Calculated properties

MgGa2O4 (space group I41/amd); GGA-PBE; lattice constant a: 5.980 Å; unit-cell parameter c: 8.455 Å
B5 La1 P1 (space group #99); GGA-PBE; lattice constant a: 4.203 Å; unit-cell parameter c: 4.819 Å; calculated density: 4.368 g/cm3; avg. NN distance r$_{NN}$: 1.884 Å; minimum distance between any two atoms: 1.651 Å
Ni (space group #225); GGA-PBEsol; lattice constant a: 3.463 Å; calculated density: 9.385 g/cm3; avg. NN distance r$_{NN}$: 2.449 Å; mean nearest-neighbour (NN) distance of nickel for a coordination number of 12: 2.449 Å; vs experiment: a = 3.51 Å (ground state), density 8.9 g/cm³ (cubic, 293 K)
Se4 Ta1 Zr1, freestanding sheet; GGA-PBE; lattice constant a: 3.630 Å; cell parameter along the b axis: 6.317 Å; avg. NN distance r$_{NN}$: 2.632 Å; z$_{max}$ − z$_{min}$ of the atomic positions: 3.278 Å; mean nearest-neighbour (NN) distance of zirconium for a coordination number of 6: 2.692 Å
Cd3 Se1 Te2 (space group #156); GGA-PBEsol; lattice constant a: 4.496 Å; unit-cell parameter c: 22.05 Å
Hf1 O4 Si1 (space group #3); GGA-PBEsol; lattice constant a: 5.853 Å; cell parameter along the b axis: 5.578 Å; unit-cell parameter c: 8.675 Å; calculated density: 4.845 g/cm3; avg. NN distance r$_{NN}$: 1.713 Å; β angle of the conventional unit cell: 100.9 deg; vs experiment: Hf1 O4 Si1 (hafnon, zircon type, I41/amd): density 7 g/cm³
Ni1 Si2 (space group #225); GGA-PBEsol; lattice constant a: 5.389 Å; calculated density: 4.876 g/cm3; avg. NN distance r$_{NN}$: 2.333 Å; mean nearest-neighbour (NN) distance of nickel for a coordination number of 8: 2.333 Å; vs experiment: a = 5.4 Å (C1), density 4.8 g/cm³ (300 K)
Be3ZnO4 (space group Amm2); GGA-PBE; lattice constant a: 2.799 Å; cell parameter along the b axis: 6.794 Å; unit-cell parameter c: 7.273 Å
ZrTiN2 (space group R-3m); GGA-PBEsol; lattice constant a: 3.108 Å; unit-cell parameter c: 15.16 Å
Y2O3 (space group R-3c), Cl substituting for O, 1 in 18; DFT-LDA; lattice constant a: 5.756 Å; unit-cell parameter c: 15.13 Å; mean distance between the dopant and its 4 nearest neighbours: 2.676 Å; change in cell volume per atom: 3.843 %
Mo1 N4 Nb1 Zr2 (space group #25); DFT-LDA; lattice constant a: 3.005 Å; cell parameter along the b axis: 5.463 Å; unit-cell parameter c: 5.210 Å
polar orthorhombic ZrO$_{2}$; GGA-PBEsol; lattice constant a: 5.257 Å; cell parameter along the b axis: 5.051 Å; unit-cell parameter c: 5.071 Å; calculated density: 6.078 g/cm3; avg. NN distance r$_{NN}$: 2.066 Å; minimum distance between any two atoms: 2.035 Å; vs experiment: a = 5.26, b = 5.068, c = 5.077 Å (diffraction, on the paper's own axes); ZrO2 (phase not stated): density 6.1 g/cm³ (ceramic, hot isostatically pressed)